{"compound": "ordered Mg0.25Cd0.75Se", "space_group": "P-43m, #215", "system": "substitutional As on the Se site (AsSe), sublattice concentration 1/16", "method": "r2SCAN-L", "calculated maximum gap around the Fermi energy [eV]": 1.175, "calculated HOMO-LUMO gap [eV]": 0.000}
{"compound": "SrPb2Te2Se", "space_group": "C2/m", "method": "HISS", "average volume per atom [Å³/atom]": 33.5}
{"compound": "IrBaGeO6", "space_group": "P312, #149", "system": "(11-20) surface, 10.2 Å thin film", "method": "r²SCAN", "remark": "not the ground state", "CBM depth below vacuum [eV]": 5.96}
{"compound": "TiRb2F5", "space_group": "Immm, #71", "method": "PBEsol+DMFT", "largest local d moment surviving at long times in the paramagnet [Bohr magnetons]": 0.977, "largest instantaneous d-shell magnetic moment [Bohr magnetons]": 1.210}
{"compound": "SnNi3", "space_group": "Pmmn, #59", "system": "(001) surface, 9.0 Å thin film", "method": "PBEsol", "calculated Eg [eV]": 0.00, "experiment": "bulk SnNi3 (P63/mmc): band gap = 0 eV (metallic, no gap)"}
{"compound": "Pb6STe5", "space_group": "P-1", "system": "Ga substituting for Pb (next to 1 S and 5 Te), 1 in 12", "method": "r2SCAN+SOC", "remark": "doubtful: it includes the strain energy of another functional's geometry", "ΔE_sub [eV]": 0.61}
{"compound": "Pb2Cs4Cl4I3Br", "space_group": "Amm2, #38", "method": "PET-MAD-S 1.6 (machine-learned potential)", "highest zone-center phonon frequency of the computed cell [cm⁻¹]": 260.9, "alloy formation enthalpy from the I4/mmm parent compounds Cs2PbCl2Br2 and Cs2PbCl2I2 [meV atom⁻¹]": 1.248}
{"compound": "RhCs2F4Cl2", "space_group": "I4/mmm, #139", "system": "(100) surface, 13.8 Å thin film", "method": "PBEsol", "largest on-site spin moment [Bohr magnetons]": 0.628}
{"compound": "Ga2Se2Te", "space_group": "I4_1md, #109", "system": "substitutional Al on the Ga site (AlGa), sublattice concentration 1/12", "method": "PBEsol", "calculated maximum gap around the Fermi energy [eV]": 1.579, "calculated HOMO-LUMO gap [eV]": 1.579}
{"compound": "Pd4BaGe4", "space_group": "I4/m, #87", "method": "WC", "remark": "doubtful: it includes the strain energy of another functional's geometry", "enthalpy of formation [eV/atom]": -0.55}
{"compound": "In3Se", "space_group": "R-3m, #166", "method": "PET-MAD-S 1.6 (machine-learned potential)", "enthalpy of formation [eV/atom]": -0.25}
{"compound": "MoCs2OCl5", "space_group": "I4mm, #107", "system": "(100) surface, 10.7 Å thin film", "method": "LDA", "largest on-site spin moment [Bohr magnetons]": 0.790}
{"compound": "W5MoAlNi", "space_group": "Pmm2", "method": "OFR2", "density of states N(E) averaged over approximately EF ± 0.4 eV [states/eV per atom]": 0.657}
{"compound": "Cs4CdFeF8", "space_group": "Cmmm", "method": "PBE0", "total magnetic moment per atom [μB per atom]": 0.29}
{"compound": "Al4PtCa", "space_group": "Cmcm, #63", "method": "r2SCAN+SOC", "density of states N(E) averaged over approximately EF ± 0.4 eV [states/eV per atom]": 0.291}
{"compound": "Au3BaSi", "space_group": "C2/m, #12", "method": "r²SCAN", "density of states N(E) averaged over approximately EF ± 0.4 eV [states/eV per atom]": 0.399}